DFT-PBEsol gives orthorhombic Hf4AlC2(130) surface (Cmcm) a surface energy σ of 2.04 J/m2. DFT-r2SCAN gives orthorhombic HfZr3N(010) surface (Pmn21) a work function of 3.48 eV. DFT-HSE06 predicts that ilmenite cadmium titanate has a calculated smallest valence-to-conduction band separation at the same k-point of 4.75 eV, a ρ_calc of 5.87 g/cc and an E_compound − E_competing phases of -20 meV atom⁻¹. Measurements on it find a density of 5.8 g/cm³ (ilmenite). Measurements on CdTiO3 (R-3) find a band gap of 4.03 eV (film, 174.85 nm, UV-Vis transmission). DFT-r2SCAN predicts that orthorhombic Cd2GeP4(101) surface (Pnma) has a surface energy σ of 0.61 J/m2. DFT-HSE06 gives monoclinic Mg2Si2As3P (C2) a calculated smallest valence-to-conduction band separation at the same k-point of 1.81 eV. DFT-HSE06 predicts that PbGeTeO6 (P312) has a calculated smallest valence-to-conduction band separation at the same k-point of 3.83 eV. the study of a defect in HSE06 (with r²SCAN's lattice and size correction) predicts that Ti at the Cd position (Ti_{Cd}) in tetragonal Cd2SnSiP4 (I-4) has a depth of the defect donor level from the conduction band edge (HSE06 hybrid functional) of 1.02 eV and a deepest defect energy level above the VBM or below the CBM, whichever is closer (DFT-HSE06) of 0.95 eV. derived from HSE06, and from the study of self-trapping (r²SCAN, with the carrier's self-interaction removed), with any spin-orbit correction gives rhombohedral Sr2ZrSn(BO3)4 (R-3) a calculated electron polaron level relative to the valence band maximum, with any spin-orbit correction to E_g of 3.27 eV.